Calculated properties

cubic AgSbO$_3$ (F$\bar{4}$3m); HSE06; calculated E$_g$^dir: 1.99 eV; calculated fundamental gap including spin–orbit effects: 1.87 eV; vs lab value: AgSbO3 (Fd-3m): band gap = 2.3 eV (powder, spectroscopic ellipsometry); AgSbO3 (phase not stated): band gap = 2.58 eV
orthorhombic Mn$_3$N (Cmcm); r2SCAN; bulk modulus B$_0$: 99 GPa